Computed values

crystal, symmetry, system, method, remark, result, expt.
Cd2SeTe, "P-4m2, #115", -, Stillinger-Weber (force field), without LO-TO splitting, highest-frequency Γ mode without LO–TO splitting 242 cm-1, -
tetrataenite (NiFe), -, at 15 GPa, GGA-PBEsol, -, density of states at the Fermi energy 0.586 states/eV per atom; average Fermi velocity 4.762 10⁵ m/s; spin polarisation in the vicinity of the Fermi level -13.26 %; maximum site-projected spin moment 2.381 μB, "NiFe (alloy, Fm-3m) at ambient pressure: ordered moment = 2.6 μB (for Fe, neutron diffuse scattering)"
14H-SiC, P3m1, -, HSE06@PBE, -, computed min. direct gap 3.954 eV, "SiC (cubic, F-43m): smallest direct gap = 6.0 eV (300 K)"
TiO2, "P3_221, #154", -, GGA-PBE, -, average volume per atom 20.2 Å3/atom, TiO2 (P42/mnm): volume = 10.41 Å³/atom (diffraction)